DFT results

Nb-W-Rh-Al compound NbWRhAl (#99) / PBEsol / bulk modulus K: 217 GPa
TaAgCu4 (F-43m) / PET-OMAD-S (machine-learned potential) / v_L (polycrystal): 4.766 km/s / isotropic aggregate V_S: 2.470 km/s / Θ_D (elastic): 349.9 K
BiCd4TeSBr (#119), fixed Ca4BiTeSBr cell / rVV10 / DOS near E_F (about ±0.2 eV): 0.451 states/eV per atom
Sr3STe2 (#139) / PBEsol on HSE06 bands + SOC / directionally averaged electron mobility at 300 K: 50.56 cm2/V·s / ab-plane electron mobility μ_e at T = 300 K: 58.16 cm2/V·s / μ_e,∥c (300 K): 35.35 cm2/V·s / μ_h (300 K, directional average): 46.55 cm2/V·s / basal-plane hole mobility at 300 K: 58.87 cm2/V·s / μ_h (∥ c, 300 K): 21.91 cm2/V·s
Pb2ZnSSe2 (Imm2) / MACE-MPA-0 (machine-learned potential) / ΔE_f: -0.55 eV per atom
tin silicide SnSi3 (#164), +4.5% strain applied along the [0001] axis / PBEsol / theoretical energy gap: 0.00 eV
vanadium nitride V8N (#225) / MACE-MPA-0 (machine-learned potential) (remark: without LO-TO splitting) / highest optical phonon frequency at Γ: 538 cm^-1
famatinite (Cu3SbS4), +2% strain applied along the [100] axis / SevenNet-l3i5 (machine-learned potential) / mean atomic volume: 19.9 Å3/atom [experiment: unstrained Cu3SbS4 (I-42m): volume = 19.49 Å³/atom (diffraction)]
Ta-Mo compound TaMo5 (#10) / r²SCAN+SOC / theoretical energy gap: 0.00 eV
Li3H3As2 (#6) / r²SCAN+D4 / mean atomic volume: 15.7 Å3/atom
barium tin zinc antimonide BaSnZnSb2 (#36), under 2 GPa pressure / r²SCAN+SOC / DOS near E_F (about ±0.2 eV): 0.105 states/eV per atom
Hf-Zr-In-Al compound HfZrInAl (#99), fixed HfTiInAl cell / HSEsol / DOS near E_F (about ±0.2 eV): 0.490 states/eV per atom / Fermi-surface average of v_F: 5.397 10⁵ m/s
HfLuSbO6 (#149) / PBEsol / electron effective mass: 0.41 m0
gallium phosphide GaP (#136) / GFN1-xTB (tight binding) / mean atomic volume: 23.7 Å3/atom [experiment: GaP (F-43m): volume = 20.24 Å³/atom (diffraction)]
zirconium nickel silicide ZrNiSi (#129) / MACE-MPA-0 (machine-learned potential) / mean atomic volume: 15.3 Å3/atom
magnesium calcium oxide MgCaO2 (#166), (0001) biaxial strain, ε = -0.8% / HSE06 / theoretical E_g^dir: 6.118 eV